Simulation summary

We ran PBE on PtBe2 [I4/mmm] and found that its formation energy is -0.51 eV/atom. We ran HSE06 on NaAsS2 [P2_1/c] and found that its calculated band gap is 2.12 eV. In the lab, it shows a band gap of 2.23 eV.